In₅P₂AsN₂ [R3m, #160]
functional: MACE-MPA-0 (machine-learned potential)
bulk modulus K: 71 GPa

SnPb4Se4Te [R3m]
functional: LDA
bulk modulus K: 56 GPa

Ti2NSb [R3m]
functional: MACE-MPA-0 (machine-learned potential)
bulk modulus K: 159 GPa

AlAsO₄ [F-43m, #216]
functional: PBEsol
bulk modulus K: 107 GPa
measured: AlAsO4 (low-quartz type, P3121): bulk modulus 36 GPa (single crystal, single-crystal X-ray diffraction in diamond-anvil cell)

Ca₂N₂Cl [C2/c, #15]
functional: PBEsol
bulk modulus K: 56 GPa

V₂TiSrO₈ [P-3m1, #164]
functional: PET-MAD-S 1.6 (machine-learned potential)
bulk modulus K: 77 GPa

CdAs₂ [I4₁22, #98], at 1.5 GPa
functional: PET-OMAD-S (machine-learned potential)
bulk modulus K: 48 GPa

Sn₂PtSrSi [I4mm, #107]
functional: HSE06
bulk modulus K: 79 GPa

Zn₃CdMg₂Te₆ [P3m1, #156]
functional: PBEsol
bulk modulus K: 43 GPa

WTiC [Pmn2₁, #31]
functional: PBEsol
bulk modulus K: 265 GPa

MgGeN₂ [I-42d, #122]
functional: MACE-MPA-0 (machine-learned potential)
bulk modulus K: 146 GPa

LaIrGe₂Sn [I4mm, #107]
functional: PET-OMat-S (machine-learned potential)
bulk modulus K: 93 GPa

MgBa₂TeO₆ [Fm-3m, #225]
functional: PET-OMAD-S (machine-learned potential)
bulk modulus K: 120 GPa

FeVNb₂Ti₂ [C2/m, #12]
functional: PBEsol
bulk modulus K: 171 GPa

BaYAgTe3 [Cmcm]
functional: r²SCAN
bulk modulus K: 38 GPa

Ti2N2O [I4/mmm]
functional: HSE06
bulk modulus K: 190 GPa

GaZn₂EuSi [I4mm, #107]
functional: r²SCAN
bulk modulus K: 73 GPa

Ga₂In₂Se₂STe [Cm, #8]
functional: SevenNet-0+D3(BJ) (machine-learned potential)
bulk modulus K: 28 GPa

BeCu2GeTe4 [I-4]
functional: PET-OMat-S (machine-learned potential)
bulk modulus K: 51 GPa

RbO [Immm]
functional: PBEsol
bulk modulus K: 29 GPa

Bi₅ZnBa₄ [C2/m, #12]
functional: PBEsol
bulk modulus K: 34 GPa

Zr₂N₂O [I4/mmm, #139]
functional: PET-MAD-S 1.6 (machine-learned potential)
bulk modulus K: 143 GPa

Ga₂MnBaGe [P4/mmm, #123]
functional: HSE06
bulk modulus K: 84 GPa

BiYO₄ [P2/c, #13]
functional: PBEsol
bulk modulus K: 132 GPa

Al₂CuLiSe₄ [I-4, #82]
functional: PBEsol
bulk modulus K: 55 GPa

AlPb3 [Pm-3m]
functional: EAM (force field)
bulk modulus K: 54 GPa

RbKSe [F-43m, #216]
functional: BEEF-vdW
bulk modulus K: 14 GPa

Ga₃Ti₂N₅ [Imm2, #44]
functional: PET-MAD-S 1.6 (machine-learned potential)
bulk modulus K: 184 GPa

CrWSi₂C₄ [P3m1, #156]
functional: PBEsol
bulk modulus K: 217 GPa

In₂Ag₂SeTe₃ [C2, #5]
functional: PET-OMAD-S (machine-learned potential)
bulk modulus K: 43 GPa

Y₄CaSe₇ [Cm, #8]
functional: r²SCAN
bulk modulus K: 62 GPa

InAlPBi [P-4m2, #115]
functional: r²SCAN
bulk modulus K: 55 GPa